[PBE] hcp yttrium, at a pressure of 4.5 GPa: V/N = 29.8 A^3/atom; vs experimental value: Y (P63/mmc) at ambient pressure: volume 33.18 Å³/atom (diffraction)
[PET-MAD-S 1.6 (machine-learned potential)] InGa2B2N5 (space group I-4m2): G_H = 125.3 GPa, Young's modulus (Voigt–Reuss–Hill average) = 318.4 GPa, elastic stiffness constant C11 = 430.8 GPa, elastic stiffness constant C12 = 67.17 GPa, elastic stiffness constant C13 = 165.7 GPa, elastic stiffness constant C33 = 439.5 GPa
[LDA] Bi3AsO7 (space group P-1), (001) biaxial strain, ε = -0.5%: harmonic average of the effective mass of holes over crystal directions = 1.891 m_0
[r2SCAN] In2AlAs2Sb (space group P3m1), (0001) biaxial strain, ε = -0.8%: softest optical mode frequency at q = 0 (negative if unstable) = 34.27 cm^-1